Computed values

compound  symmetry  system  theory  volume per atom [Å^3/atom]  lab value
hcp Mg  -  +0.75% uniaxial strain along [11-20]  DFT (LDA)  21.6  unstrained Mg (P63/mmc): volume = 23.79 Å³/atom (diffraction)
ReO3-type WO3  -  -  DFT-PBE  14.0  WO3 (P21/c): volume = 13.24 Å³/atom (diffraction)
Na4CuPdF8  P-1, #2  +2.4% biaxial strain in the (001) plane  MACE-MPA-0+D3(BJ) (machine-learned potential)  13.3  -
ordered Ge1.5Si1.5N4  P-6, #174  -3% biaxial strain in the (0001) plane  PET-MAD-S 1.6+D3(BJ) (machine-learned potential)  10.7  -
In3NSb2  P3m1, #156  -  DFT-PBEsol  27.5  -
Li2AgIn  F-43m, #216  -  PET-OMAD-S (machine-learned potential)  17.0  volume = 17.74 Å³/atom (diffraction)
defect chalcopyrite CdAl2Te4  I-4, #82  -1% uniaxial strain along [100]  MACE-MPA-0 (machine-learned potential)  34.0  -
LiAgCl2  R-3m, #166  -  PET-MAD-S 1.6 (machine-learned potential)  19.3  -
GaAlNAs  P3m1, #156  -0.8% biaxial strain in the (0001) plane  PET-MAD-S 1.6 (machine-learned potential)  16.3  -
SnSi11  C222, #21  -0.8% biaxial strain in the (001) plane  DFT-PBEsol  15.9  -
NaBiS2  R-3m, #166  +1.5% biaxial strain in the (0001) plane  DFT-PBE  24.9  -
BaAl2B2O7  R32, #155  -  CHGNet 0.3.0 (machine-learned potential)  15.4  -
Cs3Rb2Br2I3  I4/mmm  +2.4% uniaxial strain along [001]  PET-OMAD-S (machine-learned potential)  50.2  -
MnNi2Al  Fm-3m, #225  -  SevenNet-0 (machine-learned potential)  12.1  -
double perovskite Cs2AgInF6  -  -1.5% uniaxial strain along [001]  DFT-r2SCAN  18.5  -
MnFePtNi  Pmmm, #47  +1% biaxial strain in the (001) plane  DFT-PBE  13.2  -
InGaSe2  I222  -  MACE-MPA-0 (machine-learned potential)  26.7  -
Au3Bi2  P-3m1, #164  -  DFT-PBEsol  24.5  -
cubic LaAlO3  Pm-3m  +1.5% biaxial strain in the (001) plane  PET-OMAD-S (machine-learned potential)  11.1  unstrained LaAlO3 (Pm-3m): volume = 11.11 Å³/atom (diffraction)
CeB6  Pm-3m  -  DFT-r2SCAN  10.0  volume = 10.16 Å³/atom (338 K, diffraction)
ordered Cd0.5Hg0.5Te  P3m1, #156  +0.5% uniaxial strain along [11-20]  Stillinger-Weber (force field)  33.9  -
ordered W0.5Mo0.5Se2  P-3m1, #164  at 1.5 GPa  GFN1-xTB (tight binding)  18.8  -
Bi2Te3  R-3m, #166  -  PBE+D3  34.5  volume = 33.95 Å³/atom (diffraction)
ordered NiSi0.25Ge0.75  Pmn2_1, #31  -1.5% uniaxial strain along [001]  DFT (LDA)  12.3  -
hexagonal close-packed Rh  -  -  DFT (LDA)  13.3  Rh (Fm-3m): volume = 13.75 Å³/atom (diffraction)
VNbO4  Cmmm, #65  at 10 GPa  DFT-PBEsol  10.3  -
ordered PdSi0.25Ge0.75  Pm, #6  -  DFT (LDA)  15.3  -
GeScInSe4  I-4m2, #119  -  DFT-PBE  24.7  -
ScGa2AlSe6  R3, #146  -  DFT (LDA)  21.1  -
ordered Cs0.5Li0.5Te  P6_3/mmc, #194  at 1.5 GPa  optB88-vdW  37.0  -
ordered Ba0.5Ca0.5TiO3  P4/mmm, #123  -1% uniaxial strain along [001]  r²SCAN+SOC  12.0  -
rock-salt HfC  -  -0.5% biaxial strain in the (001) plane  DFT-PBEsol  12.1  -